F1 Li1 [No. 225] / GGA-PBEsol / calculated band gap 9.14 eV; vs expt.: band gap = 13.7 eV (rock salt, mostly low-temperature values)
Bi1 Na1 S2 [No. 166], at a pressure of 4.5 GPa / PBE+D3 / calculated band gap 1.51 eV; vs expt.: Bi1 Na1 S2 (alloy, Fm-3m): band gap = 1.4 eV (nanostructure, optical absorption)
Ge1 Hf1 In2 O7 [No. 8] / GGA-PBE / volume 14.8 Å³/atom
Al1 As1 Ga1 Sb1 [No. 160], uniaxial strain ∥ [0001]: +1% / PET-OMAD-S (machine-learned potential) / energy relative to the unstrained cell 0.772 meV/atom / uniaxial stress, positive in tension 0.965 GPa
Mg3Cd5 [P3m1], -1.5% uniaxial strain along [1-100] / GGA-PBEsol / density of states within about 0.2 eV of the Fermi level 0.352 states/eV per atom / uniaxial stress, positive in tension -0.321 GPa
As2 Ba1 Cd1 O7 [No. 2], (001)-plane biaxial strain: -1.5% / GGA-PBEsol / calculated band gap 2.63 eV
ordered W0.5Mo0.5 [No. 65], (010)-plane biaxial strain: +1% / EAM (force field) / volume 16.0 Å³/atom
Al2 Ru1 [No. 139] / GGA-PBEsol / volume 13.7 Å³/atom
fcc Ir [Fm-3m] / GGA-PBE / elastic constant C44 259.6 GPa; vs expt.: C44 = 262 GPa (fcc)
ordered Ga0.5Al0.5N [No. 156], (0001)-plane biaxial strain: +3% / PET-OMAD-S (machine-learned potential) / energy relative to the unstrained cell 24.76 meV/atom / mean in-plane stress, positive in tension 11.46 GPa
Cd1 Cl8 Li6 [No. 225] / GGA-PBEsol / calculated smallest direct gap 4.044 eV
LiAlCo4Se8 [F-43m] / r²SCAN / calculated smallest direct gap 0.960 eV
HfZr2Se6 [P-3m1] / r²SCAN (remark: doubtful) / density of states within about 0.2 eV of the Fermi level 0.233 states/eV per atom
Cd1 Hg1 S1 Te1 [No. 156], uniaxial strain ∥ [0001]: -0.5% / PBE+D3(BJ) / lowest optical phonon at the zone centre (negative if imaginary) 17.72 cm⁻¹
GaAlBN3 [P3m1] / GGA-PBEsol / formation energy -0.80 eV/atom
Co1 Mn1 Ni2 [No. 47] / GGA-PBEsol / volume 10.7 Å³/atom
Hf1 N6 Nb2 Zr3 [No. 156] / PET-OMat-S (machine-learned potential) / bulk modulus 252 GPa
GeSe, sheet / r²SCAN (remark: doubtful) / electron affinity 3.67 eV
ordered W0.5Mo0.5N [No. 25] / PET-OMAD-S (machine-learned potential) / lowest optical phonon at the zone centre (negative if imaginary) 123.6 cm⁻¹
InAl2GaO6 [R3], +3% biaxial strain in the (0001) plane / r²SCAN / lowest optical phonon at the zone centre (negative if imaginary) 155.4 cm⁻¹ / mean electronic relative permittivity 3.797 / long-wavelength refractive index (mean over directions) 1.948 / birefringence (extraordinary less ordinary index) -0.068
Ca1 O1 Pd1 S1 [No. 47], using the CaCuOS cell parameters / GGA-PBE / density of states within about 0.2 eV of the Fermi level 0.520 states/eV per atom / mean Fermi velocity 2.997 10⁵ m/s
ordered Ta0.5Nb0.5O2 [No. 14] / LAK / density of states within about 0.4 eV of the Fermi level 0.392 states/eV per atom
AlB7P8 [Imm2] / LDA (remark: doubtful: it includes the strain energy of another functional's geometry) / formation energy 0.18 eV/atom
Ba2 La1 O6 Ta1 [No. 148], (0001)-plane biaxial strain: +1% / GGA-PBEsol / strain normal to the (0001) plane -0.969 %
beta-In2Se3 [R-3m], +3% biaxial strain in the (0001) plane / optB88-vdW / density of states within about 0.2 eV of the Fermi level 0.129 states/eV per atom
ordered Ge1.5Si1.5N4 [No. 146], ε_biax = +2% in the (10-10) plane, all other strains zero / GGA-PBEsol / mean in-plane stress, positive in tension 10.41 GPa
zinc-blende SiGe [F-43m] / SevenNet-0 (machine-learned potential) / formation energy -0.01 eV/atom
HfGeSi2O8 [Immm] / SevenNet-0 (machine-learned potential) / formation energy -2.50 eV/atom
F12 Li3 Mn2 Na1 [No. 147] / PBE+U / lattice constant a 5.082 Å / lattice constant c 9.448 Å
CaMgV2P4 [P4/mmm] / MACE-MPA-0 (machine-learned potential) / formation energy -0.34 eV/atom
Ge1 Se1 Sn2 Te2 [No. 164] / GGA-PBE / volume 29.2 Å³/atom
Pb1 Se1 [No. 194] / GGA-PBE / mean electron effective mass 0.23 m_e; vs expt.: Pb1 Se1 (Fm-3m): electron mass = 0.3 m_e (average weighted mass)